Simulation summary

Calculations on TaZrCrRu (space group P4mm) (on the lattice of TaNbCrRu) with DFT (r2SCAN) (remark: without LO-TO splitting) yield a top zone-centre optical mode of 290 cm^-1. With HLE16, we obtain for Ga$_{3}$Al$_{2}$N$_{5}$ (space group #160) a theoretical minimum direct energy gap of 3.263 eV. In experiments on Al0.4Ga0.6N (alloy, wurtzite, P63mc), the band gap is 4.22 eV (film, 295 K, optical transmission). Calculations on BaCaZnAu$_{2}$ (space group #119) with PET-OMAD-S (machine-learned potential) yield an elastic constant C$_{44}$ of 11.49 GPa, a ν (Hill average) of 0.381, a longitudinal sound speed in the polycrystalline material of 2.783 km/s, a polycrystalline transverse sound velocity of 1.221 km/s and a Θ$_{D}$ (elastic) of 139.5 K. With DFT (PBEsol), we obtain for WTaPd$_{4}$ (space group #123) a lowest zone-centre optic mode frequency (negative when imaginary) of 63.78 cm^-1, a ρ$_{ph}$(300 K) in the ab plane of 9.984 μΩ-cm, a ρ$_{ph}$(300 K) along c of 18.89 μΩ-cm, a λ of 0.424 and an electron mean free path at 300 K of 8.206 nm. With MEAM (force field), we obtain for Co$_{4}$Ni (space group #71) (+2.4% biaxial strain in (100), no Poisson relaxation) (remark: without LO-TO splitting) a top zone-centre optical mode of 289 cm^-1. With TASK, we obtain for K2Au2SeS (space group Pmc21) an electron effective mass of 0.52 mₑ. Calculations on NaHTe (space group C2) with HSEsol yield a theoretical VBM–CBM gap of 3.16 eV. Calculations on Ag$_{2}$PtF$_{6}$ (space group #148) (sheared by +2.25% between the [1-100] and [0001] axes) with DFT (PBEsol) yield a lowest zone-centre optic mode frequency (negative when imaginary) of 32.32 cm^-1, a mean electronic dielectric constant ε$_{∞}$ of 3.363 and a mean long-wavelength refractive index of 1.834. With DFT (PBEsol), we obtain for Ba$_{2}$GaO$_{4}$ (space group #139) (remark: doubtful: two programs disagree under PBEsol) an electronic DOS in a window of about ±0.2 eV centered on the Fermi energy of 1.226 states/eV per atom. Calculations on Ga6Se5S (space group P3m1) (+0.8% uniaxial strain along [1-100]) with r2SCAN+D3(BJ) yield an energy relative to the unstrained structure of 0.462 meV atom⁻¹ and a σ$_{uniaxial}$ (tensile > 0) of 0.768 GPa. With hybrid DFT (HSE06), we obtain for CrNi5 (space group Cmmm) (remark: doubtful) a formation energy from the elements of -0.01 eV per atom. With DFT (PBEsol), we obtain for La2Al2Se (space group R-3m) a ρ(300 K) of 42.1 μΩ-cm. With hybrid DFT (HSE06), we obtain for PbBrI (space group #11) (+2% biaxial strain in (100), no Poisson relaxation) a theoretical minimum direct energy gap of 3.227 eV. With DFT (r2SCAN), we obtain for Cd$_{2}$HfSnO$_{6}$ (space group #146) (+1.5% biaxial strain parallel to (0001)) a lattice parameter a of 5.618 angstrom, a c-axis lattice parameter of 13.98 angstrom, a theoretical density of 8.059 g/cm3, an average distance from each atom to its closest neighbor of 2.100 angstrom, a shortest center-to-vertex distance in the Cd coordination polyhedron of 2.235 angstrom and a distance from Cd to its farthest first-shell neighbor of 2.243 angstrom. Calculations on TiMoInC (space group P-6m2) with DFT (PBEsol) (remark: without LO-TO splitting) yield a top zone-centre optical mode of 680 cm^-1. Calculations on Rb$_{2}$Ag$_{2}$SeTe (space group #187) (-2% biaxial strain parallel to (10-10)) with DFT (r2SCAN) yield a theoretical minimum direct energy gap of 0.213 eV. Calculations on CdSn$_{2}$As$_{2}$ (space group #166) with optB86b-vdW yield an average volume per atom of 24.8 A^3/atom. Calculations on MgAl2O4 spinel (space group Fd-3m) (+2% uniaxial strain along [110], other dimensions held) with HISS yield a theoretical minimum direct energy gap of 8.073 eV. With DFT (PBEsol), we obtain for InAl$_{2}$Bi$_{3}$ (space group #44) a formation energy from the elements of 0.09 eV per atom. With PET-OMAD-S (machine-learned potential), we obtain for RbGeP (space group R3m) a G$_{VRH}$ of 23.08 GPa, an aggregate Young's modulus Y (VRH) of 56.91 GPa, an elastic constant C$_{11}$ of 70.17 GPa, an elastic constant C$_{12}$ of 19.66 GPa, an elastic constant C$_{13}$ of 16.63 GPa and an elastic constant C$_{33}$ of 73.21 GPa. With DFT (r2SCAN), we obtain for CaBi$_{2}$SnO$_{6}$ (space group #146) (under 6 GPa) a lattice parameter a of 5.822 angstrom, a c-axis lattice parameter of 14.23 angstrom, a theoretical density of 8.021 g/cm3, an average distance from each atom to its closest neighbor of 2.128 angstrom and an average Sn-site bond length (6 nearest neighbors) of 2.065 angstrom. With PBEsol+D3(BJ), we obtain for Ga$_{2}$AsP (space group #115) (superlattice with a 2 + 2 repeat) a theoretical VBM–CBM gap of 1.17 eV. As measured, Ga2AsP (alloy, F-43m) has a band gap of 2.0 eV (300 K). With DFT (PBEsol), we obtain for Na$_{8}$SeO$_{3}$ (space group #221) a Θ$_{D}$ (elastic) of 368.2 K. Calculations on Ge$_{3}$C (space group #164) with DFT (PBEsol) yield a theoretical density of 5.614 g/cm3, an average distance from each atom to its closest neighbor of 2.118 angstrom, a lattice parameter a of 3.585 angstrom, a c-axis lattice parameter of 12.22 angstrom and an average Ge-site bond length (first coordination sphere) of 2.238 angstrom.